Simulation summary

r2SCAN+U+rVV10 predicts that orthorhombic Cu6GaO8 in Immm has a computed band gap of 0.47 eV.
r2SCAN+D4 gives monoclinic U3V2O11(SeO4)3 in C2 a ΔH_f of -2.07 eV/atom.
r2SCAN meta-GGA gives RbMgSb in P4/nmm a ΔH_f of -0.74 eV/atom.
In experiments on AlPS4 (P222), the volume is 23.99 Å³/atom (diffraction). r2SCAN+rVV10 gives AlPS4 in C2/m (no spin) an atomic volume of 20.3 Å3/atom.
r2SCAN+rVV10 predicts that the (150) facet of orthorhombic Sr3Bi2O in Cmcm has an E_surf of 0.61 J m⁻².
r2SCAN+rVV10 gives rhombohedral Bi4Te3Se3 in R3m a computed band gap of 0.46 eV.
the study of doping limits (r2SCAN+rVV10, against HSE06's band edges) gives monoclinic Bi2O3 an E_F − E_V at the p-type doping limit of 0.70 eV and an n-type doping limit (E_CBM − E_F) of 0.63 eV.
r2SCAN+rVV10 gives trigonal KNaZn2P2 in P-3m1 a bulk modulus B of 45 GPa.
r2SCAN meta-GGA gives trigonal Pd3Cu in P-3m1 an atomic volume of 14.2 Å3/atom.
r2SCANh, of the electrons alone, at long wavelengths predicts that rhombohedral Sr3WO6 in R-3 has a RI of 1.867 and a birefringence magnitude of 0.035.
r2SCAN meta-GGA gives orthorhombic Mn2FeSn3 in Cmmm a bulk modulus B of 74 GPa.
r2SCAN meta-GGA predicts that hexagonal Mg2Ti3N2 in P63/mmc has a highest Γ-point phonon frequency without LO–TO splitting of 568 cm-1.
r2SCANh gives monoclinic Mg3SeS2 in Cc a computed band gap of 4.31 eV.
r2SCAN meta-GGA predicts that monoclinic Zr36Au17C17PS in Cm has a G-modulus of 57 GPa and a modulus of elasticity in tension of 153 GPa.
r2SCAN meta-GGA gives rhombohedral KZr2Ir2Pt2AlAs2 in R-3m a net spin moment of 0.00 μ_B/atom.
r2SCAN+rVV10 gives tetragonal BeS2O7 in P-421m a ΔH_f of -1.63 eV/atom.